Computed values

compound & space group & case & theory & remark & calculated E$_{gap}$ [eV] & expt. \\
\hline
MgCu2F12 & P-4m2 & at 1 GPa & PBE0 & - & 2.3 & - \\
VCl3 & - & sheet, on the lattice of TiCl3 & GGA-PBEsol & - & 0.0 & - \\
NaTlBr2Cl2 & Cm & - & HSE06+D3 & - & 2.9 & - \\
Ga$_3$B$_3$As$_4$P$_2$ & P3m1 & - & HSE06 hybrid DFT & - & 0.9 & - \\
ordered CoMoSi$_{1.5}$Ge$_{0.5}$ & P4mm & - & HSE06 hybrid DFT & - & 0.0 & - \\
Co$_4$YNaO$_8$ & F$\bar{4}$3m & (001) plane strained biaxially by -3% & TPSS & - & 1.1 & - \\
ZnRu$_3$Hf$_4$ & P4/mmm & at the lattice parameters of Hf$_4$Fe$_3$Zn & HSE06 hybrid DFT & - & 0.0 & - \\
IrHfSb & P$\bar{4}$2m & - & optPBE-vdW & - & 0.0 & - \\
Al$_2$YLa & P4/mmm & - & DFT-LDA & - & 0.0 & - \\
AgFeS2 & I-4 & - & GGA-PBEsol & - & 0.0 & AgFeS2 (I-42d): band gap = 0.88 eV (nanostructure, optical measurements on nanowire ensembles) \\
ordered AgGe$_{0.5}$Si$_{0.5}$Te$_2$ & Fmm2 & - & HSE06 hybrid DFT & - & 0.6 & - \\
CsPbBr3 & I4/mcm & - & HSE06@PBE & - & 2.3 & - \\
V6WPd & Fmmm & - & HSE06 hybrid DFT & - & 0.0 & - \\
VInSrBaO$_6$ & F$\bar{4}$3m & - & TM & - & 1.7 & - \\
Sr2UCdO6 & Fm-3m & - & HSE12s & - & 4.1 & - \\
Al$_5$Rh$_2$Ti & P2/m & - & HSE06 hybrid DFT & - & 0.0 & - \\
GaIn$_2$Sb$_3$ & C2/m & - & r2SCAN meta-GGA & doubtful: it relaxed to a cell whose proportions differ from the given one's by over 8% & 0.0 & - \\
Fe3IrSi4 & R3 & - & HSE06 hybrid DFT & - & 0.0 & - \\
barium fluoride & P4/nmm & - & PBEsol+D3 & doubtful: the pseudopotential, basis or grid may have caused an error & 6.5 & BaF2 (Fm-3m): band gap = 10.5 eV \\
ordered Ti$_{0.25}$Zr$_{0.75}$SSe & P3m1 & - & HSE06+D3(BJ) & - & 0.2 & - \\
carbon disulphide & P$\bar{3}$m1 & - & HSE12s & - & 0.0 & - \\
PbTl$_2$Se$_3$ & C2/m & - & SOGGA & - & 0.0 & - \\
CuSc$_5$Se$_6$S$_2$ & R3m & (0001) plane strained biaxially by +1% & N12-SX & - & 1.9 & - \\
thionyl dichloride & P2$_1$/m & - & HSE06+D3(BJ) & - & 4.6 & - \\
BaMoSe3 & P63/mmc & at 1 GPa & HSE06 hybrid DFT & - & 0.0 & - \\
Rh$_3$RuZr$_2$Hf$_2$ & Cm & - & AM05 & - & 0.0 & - \\
Cd$_2$TaTi$_3$C$_2$ & P3m1 & - & HISS+SOC & - & 0.0 & - \\
Pd2CoIn & P4/mmm & - & HSE06 hybrid DFT & - & 0.0 & - \\
C54 titanium digermanide & - & (010) plane strained biaxially by -0.5% & rVV10+SOC & - & 0.0 & unstrained TiGe2 (Fddd): band gap = 0 eV (metallic, no gap) \\
Zr2Pt2Se7Te & P3m1 & - & HSE06 hybrid DFT & - & 0.0 & - \\
GaKGeO$_4$ & C2 & - & HSE06 hybrid DFT & - & 4.5 & - \\
Co$_4$Si & I4/m & ferromagnetic configuration & HSE06 hybrid DFT & - & 0.0 & - \\